HSE06 gives CaMgS₂O₈ [P3̄m1] a calculated largest energy gap near the Fermi level of 7.812 eV and a calculated ε(lowest unoccupied) − ε(highest occupied) of 7.812 eV.
RS-DDH gives Na substituting for Sr in SrPdBi2O6 [R3] (1 in 4) (remark: doubtful) a calculated largest energy gap near the Fermi level of 1.095 eV.
WC predicts that the Sb(P) defect (site 1 of 8) in In₃Al₅P₈ [R3m] (1 in 24) has a calculated largest energy gap near the Fermi level of 0.676 eV and a calculated ε(lowest unoccupied) − ε(highest occupied) of 0.676 eV.
HISS gives Ba₂LaRuO₆ [P1̄] (remark: not the ground state) a calculated largest energy gap near the Fermi level of 3.241 eV, a calculated ε(lowest unoccupied) − ε(highest occupied) of 3.241 eV and a maximum local spin moment of 2.015 μ_B. As measured, Ba2LaRuO6 (P-1) has an ordered moment of 1.96 μB (powder, for Ru, neutron diffraction).
HSE06 gives the S(Br) defect (site 1 of 3) in CsInBr₃ [P1̄] (1 in 18) (remark: doubtful) a calculated largest energy gap near the Fermi level of 1.344 eV.
r2SCAN50 predicts that a neutral Nb-on-Ta antisite in Li2TaNbO6 [Pmm2] (40-atom cell) has a calculated largest energy gap near the Fermi level of 6.721 eV and a calculated ε(lowest unoccupied) − ε(highest occupied) of 6.721 eV.
r2SCAN+rVV10 gives the In(Bi) defect in GeBi₂Te₄ [R3̄m] (1 in 8) a calculated largest energy gap near the Fermi level of 0.667 eV and a calculated ε(lowest unoccupied) − ε(highest occupied) of 0.667 eV. When undoped GeBi2Te4 (R-3m) is measured, the band gap is 0.18 eV.
HSE03 gives the Sb(Se) defect in Ni₃Se₄O₁₀Cl₂ [C2/m] (1 in 8) (remark: not the ground state) a calculated largest energy gap near the Fermi level of 2.599 eV, a calculated ε(lowest unoccupied) − ε(highest occupied) of 1.287 eV, a total magnetization of the cell of 11 μ_B and a maximum local spin moment of 1.744 μ_B.
PBEsol0 gives the neutral v(O) defect (site 2 of 4) in NaLaNiWO₆ [P2₁/m] (40-atom cell) a calculated largest energy gap near the Fermi level of 1.524 eV, a calculated ε(lowest unoccupied) − ε(highest occupied) of 1.072 eV, a total magnetization of the cell of 6 μ_B and a maximum local spin moment of 1.732 μ_B.
PBEsol gives the neutral Zn(Sn) defect in ZnSnSi₂O₇ [C2/c] (44-atom cell) a calculated largest energy gap near the Fermi level of 2.780 eV and a calculated ε(lowest unoccupied) − ε(highest occupied) of 0.000 eV.
r2SCAN0 gives Ca4Al6O13 [I-43m] a calculated largest energy gap near the Fermi level of 6.517 eV and a calculated ε(lowest unoccupied) − ε(highest occupied) of 6.517 eV.
HSE06 predicts that O substituting for S (next to 1 In, 1 Mg and 2 Sc) in MgScInS4 [Imma] (1 in 16) has a calculated largest energy gap near the Fermi level of 1.712 eV and a calculated ε(lowest unoccupied) − ε(highest occupied) of 1.712 eV.